{"formula": "potassium tantalum niobium oxide K2TaNbO6", "sg": "Pm, monoclinic", "case": "neutral O vacancy (VO) (site 3 of 5), simulation box of 30 atoms", "xc": "DFT-PBE", "calculated largest spacing between adjacent energy levels near the Fermi level [eV]": 1.668, "calculated energy separation between the highest filled and lowest empty states [eV]": 0.000, "experiment": "undoped KTa0.5Nb0.5O3 (alloy): band gap = 3.6 eV"}
{"formula": "ThCr2Si2-type BaPd2As2", "sg": "I4/mmm, tetragonal", "xc": "PET-OMAD-S (machine-learned potential)", "formation energy [eV/atom]": -0.8}
{"formula": "spinel CdAl2S4", "sg": "Fd-3m", "xc": "DFT-PBEsol", "length of lattice vector a [Å]": 10.25, "experiment": "a = 10.24 Å (powder, experimental value quoted from ICSD 43025)"}
{"formula": "Ti9WGe6", "sg": "Amm2", "xc": "DFT-PBE", "near-Fermi-level density of states (DOS, window half-width ≈ 0.4 eV) [states/eV per atom]": 0.804}
{"formula": "Mo3CP2", "sg": "R32", "xc": "DFT-r2SCAN", "near-Fermi-level density of states (DOS, window half-width ≈ 0.2 eV) [states/eV per atom]": 0.433}
{"formula": "Ga6PNAs4", "sg": "Cm, monoclinic", "xc": "DFT (LDA)", "formation energy [eV/atom]": -0.3}
{"formula": "Hf2ZrS2Se4", "sg": "Cm", "case": "sheet, 2 layers", "xc": "HSE06@PBE", "electron affinity χ [eV]": 4.7}
{"formula": "Ga3B2As4Sb", "sg": "R3m", "case": "(11-20) surface, 3.9 Å film", "xc": "DFT-PBE", "mean nearest-neighbor separation [Å]": 2.236, "slab thickness between the outermost nuclei [Å]": 3.304, "minimum nearest-neighbour distance [Å]": 1.974}
{"formula": "geikielite (MgTiO3)", "sg": "R-3", "case": "(0001) surface, 13.9 Å film", "xc": "BLYP", "ionisation energy [eV]": 5.8}
{"formula": "CuPt-ordered GaAlAs2", "sg": "R3m", "case": "Cd substituting for Al, 1 in 7", "xc": "AM05", "calculated largest spacing between adjacent energy levels near the Fermi level [eV]": 0.677, "calculated energy separation between the highest filled and lowest empty states [eV]": 0.000}
{"formula": "InAlPAs", "sg": "R3m", "xc": "revTPSS", "calculated largest spacing between adjacent energy levels near the Fermi level [eV]": 1.426, "calculated energy separation between the highest filled and lowest empty states [eV]": 1.426}
{"formula": "yttrium scandium aluminum nitride YSc3AlN5", "sg": "R3m, rhombohedral", "case": "neutral interstitial N (N(i)), 30-atom supercell, referenced to the pure elements", "xc": "DFT-PBE", "E_form [eV]": 2.8}
{"formula": "Al3P2As", "sg": "P3m1, trigonal", "xc": "PBE+D3(BJ)", "hole conductivity effective mass (directional harmonic mean) [m₀]": 0.316}
{"formula": "Al3BiAsSb", "sg": "P3m1, trigonal", "case": "Zn on the Al site (ZnAl) (next to 1 As and 3 Sb), sublattice concentration 1/12", "xc": "MACE-MPA-0 (machine-learned potential)", "substitutional energy [eV]": 0.2}
{"formula": "wurtzite MgTe", "sg": "P63mc", "case": "(11-20) surface, 6.9 Å film", "xc": "r2SCAN+D4", "remark": "doubtful: it includes the strain energy of another functional's geometry", "E_surf [J/m²]": 0.4}
{"formula": "Ti4CN", "sg": "I-4m2, tetragonal", "case": "(100) surface, 6.2 Å thick film", "xc": "vdW-DF-cx", "remark": "doubtful: it includes the strain energy of another functional's geometry", "E_surf [J/m²]": 2.3}